Computed values

- SnPt2Se6 [P-3m1], +1% uniaxial strain along [0001]: PBE+D3(BJ) lattice constant a 3.790 Å, lattice constant c 15.77 Å, density 8.322 g/cm³, mean distance to the nearest neighbour 2.593 Å, shortest distance from Pt to its first shell of neighbours 2.526 Å, longest distance from Pt to its first shell of neighbours 2.535 Å
- ScGaO3 [P63/mmc], +2.4% biaxial strain in the (11-20) plane: r²SCAN lattice constant a 3.329 Å, lattice constant c 12.04 Å, density 4.785 g/cm³, mean distance to the nearest neighbour 1.983 Å, shortest distance from Ga to its first shell of neighbours 1.897 Å, longest distance from Ga to its first shell of neighbours 1.991 Å
- ordered Ga0.25In0.75N [Pm]: GGA-PBE lattice constant a 5.658 Å, lattice constant b 3.484 Å, lattice constant c 6.066 Å, density 6.531 g/cm³, mean distance to the nearest neighbour 2.075 Å, β of the conventional cell 90.07 °
- Cs2SnGeI6 [P4/m]: GGA-PBEsol lattice constant a 8.381 Å, lattice constant c 6.103 Å, density 4.720 g/cm³, mean distance to the nearest neighbour 3.163 Å, shortest distance from Ge to its first shell of neighbours 2.929 Å, longest distance from Ge to its first shell of neighbours 3.051 Å
- LiCa2LaTi4O12 [I4/mmm], at 4 GPa: DFT-LDA lattice constant a 5.363 Å, lattice constant c 15.18 Å, density 4.636 g/cm³, mean distance to the nearest neighbour 2.046 Å
- antiperovskite Co3InN, -2% axial strain in the [111] direction: GGA-PBE lattice constant a 3.844 Å, density 8.941 g/cm³, mean distance to the nearest neighbour 2.076 Å, shortest distance from N to its first shell of neighbours 1.922 Å, longest distance from N to its first shell of neighbours 1.922 Å, mean transverse strain 0.636 %; vs experiment: unstrained Co3InN (Pm-3m): a = 3.854 Å (powder diffraction)
- ordered Mg0.25Zn0.75O [P3m1]: GGA-PBEsol lattice constant a 3.250 Å, lattice constant c 20.75 Å, density 4.977 g/cm³, mean distance to the nearest neighbour 1.973 Å, shortest distance from O to its first shell of neighbours 1.960 Å, longest distance from O to its first shell of neighbours 1.987 Å
- Ge3Si2C3 [Pm], +1.6% biaxial strain in the (100) plane: GGA-PBEsol lattice constant a 4.766 Å, lattice constant b 3.403 Å, lattice constant c 6.901 Å, density 4.601 g/cm³, mean distance to the nearest neighbour 1.865 Å, shortest distance from C to its first shell of neighbours 1.552 Å
- Sr2HfTiO6 [Fm-3m]: GGA-PBE lattice constant a 8.076 Å, density 6.275 g/cm³, mean distance to the nearest neighbour 2.157 Å
- V2Co3Cu3 [C2/m], -1.5% axial strain in the [001] direction: GGA-PBEsol lattice constant a 8.041 Å, lattice constant b 3.471 Å, lattice constant c 7.028 Å, density 8.872 g/cm³, mean distance to the nearest neighbour 2.422 Å, shortest distance from Co to its first shell of neighbours 2.391 Å
- Ge3Si2C [P3m1], -1.5% biaxial strain in the (0001) plane: GGA-PBE lattice constant a 3.698 Å, lattice constant c 9.344 Å, density 4.292 g/cm³, mean distance to the nearest neighbour 2.201 Å, shortest distance from Ge to its first shell of neighbours 2.007 Å, longest distance from Ge to its first shell of neighbours 2.443 Å
- Ga6PAs2Sb3 [Pm], -0.75% axial strain in the [001] direction: GGA-PBE lattice constant a 5.939 Å, lattice constant b 4.205 Å, lattice constant c 12.55 Å, density 5.111 g/cm³, mean distance to the nearest neighbour 2.508 Å, shortest distance from As to its first shell of neighbours 2.469 Å
- Mg2ZnO3 [Pmmm], at 6 GPa: GGA-PBEsol lattice constant a 2.963 Å, lattice constant b 4.183 Å, lattice constant c 8.879 Å, density 4.888 g/cm³, mean distance to the nearest neighbour 2.085 Å, shortest distance from O to its first shell of neighbours 2.065 Å
- ordered Sc0.5In0.5N [P4/mmm], at 4.5 GPa: GGA-PBE lattice constant a 3.230 Å, lattice constant c 4.618 Å, density 6.471 g/cm³, mean distance to the nearest neighbour 2.284 Å, shortest distance from In to its first shell of neighbours 2.284 Å, longest distance from In to its first shell of neighbours 2.309 Å
- CoPd [Pm-3m]: GGA-PBEsol lattice constant a 2.951 Å, density 10.69 g/cm³, mean distance to the nearest neighbour 2.555 Å
- Hf3CN2 [C2/m], -3% biaxial strain in the (001) plane: r²SCAN lattice constant a 16.22 Å, lattice constant b 3.123 Å, lattice constant c 5.656 Å, density 14.13 g/cm³, mean distance to the nearest neighbour 2.205 Å, shortest distance from Hf to its first shell of neighbours 2.196 Å